Q: What does DFT-PBEsol give for GaAl3PN3 [Pm] (remark: without LO-TO splitting)?
A: The highest optical phonon frequency at Γ is 685 cm^-1.

Task: estimate the PET-MAD-S 1.6 (machine-learned potential) result for wurtzite InN [P63mc] (remark: without LO-TO splitting).
Answer: highest optical phonon frequency at Γ 570 cm^-1
In the lab, InN (F-43m) shows a highest zone-centre phonon of 457 cm⁻¹ (film, Raman scattering).

Q: What does rev-vdW-DF2 give for Ga2Al2As3Sb [C2] (remark: without LO-TO splitting)?
A: The highest optical phonon frequency at Γ is 340 cm^-1.

Q: What does DFT-r2SCAN give for LaCu4In [F-43m] (remark: without LO-TO splitting)?
A: The highest optical phonon frequency at Γ is 215 cm^-1.

Task: estimate the MACE-MPA-0 (machine-learned potential) result for NbNi5 [Cmmm] (remark: without LO-TO splitting).
Answer: highest optical phonon frequency at Γ 251 cm^-1

Q: What does DFT-PBEsol give for ScB3As4 [P-4m2] (remark: without LO-TO splitting)?
A: The highest optical phonon frequency at Γ is 707 cm^-1.

Task: estimate the PET-MAD-S 1.6+D3(BJ) (machine-learned potential) result for gallium aluminum sulfide (Ga7AlS8) [P3m1] (-0.5% uniaxial deformation along [11-20]) (remark: without LO-TO splitting).
Answer: highest optical phonon frequency at Γ 447 cm^-1

Q: What does DFT-HSE06 give for TiRhPtAl intermetallic [I-4m2] (keeping the TiCoPtAl lattice) (remark: without LO-TO splitting)?
A: The highest optical phonon frequency at Γ is 375 cm^-1.